Simulation summary

Formula & Symmetry & Case & measured & Functional & Remark & Result \\
\hline
CaNbP & P4/nmm & on the lattice of CaZrP & - & hybrid DFT (HSE06) & - & computed band gap 0.00 eV \\
scheelite-type ScVO4 & I41/a & - & ScVO4 (I41/amd): optical gap = 3.49 eV (77 K, lowest band of the luminescence excitation spectrum) & DD-r2SCANH & - & computed minimum vertical band gap 4.378 eV \\
PbZrP2O8 & P-3m1 & - & - & DFT (LDA) & - & volume 13.7 Å3/atom \\
MgGa2Se2STe & P1 & - & - & DFT (PBEsol) & - & E$_f$ -0.71 eV/atom \\
GaBF$_4$ & I$\bar{4}$2m & - & - & DFT (r2SCAN) & without LO-TO splitting & maximum zone-center phonon frequency (no LO-TO splitting) 1018 cm-1 \\
GdGa$_3$O$_6$ & R3 & -2.4% uniaxial strain along [0001] & - & PET-OMat-S (machine-learned potential) & - & volume 11.1 Å3/atom \\
CsTlLi$_2$Sn$_2$S$_4$ & Cm & - & - & DFT (LDA) & doubtful: it includes the strain energy of another functional's geometry & E$_f$ -0.86 eV/atom \\
CoNiCuSn$_2$ & P3m1 & -2% biaxial strain in the (11-20) plane & - & vdW-DF-cx & - & volume 15.4 Å3/atom \\
Ag$_5$Sn & P$\bar{6}$2m & +2% biaxial strain in the (0001) plane & - & PET-OMat-S (machine-learned potential) & without LO-TO splitting & maximum zone-center phonon frequency (no LO-TO splitting) 145 cm-1 \\
RhSn & P63/mmc & - & - & DFT (r2SCAN) & without LO-TO splitting & maximum zone-center phonon frequency (no LO-TO splitting) 206 cm-1 \\
HfSn$_4$Se$_{10}$ & P$\bar{3}$m1 & - & - & rVV10 & without LO-TO splitting & maximum zone-center phonon frequency (no LO-TO splitting) 236 cm-1 \\
TiNbNi$_8$Ga$_2$ & P$\bar{1}$ & - & - & DFT (PBEsol) & doubtful: the average over energy may be far from the value at the Fermi level itself, and can even change the other way & average DOS within approximately ±0.4 eV of the Fermi level 0.682 states/eV per atom \\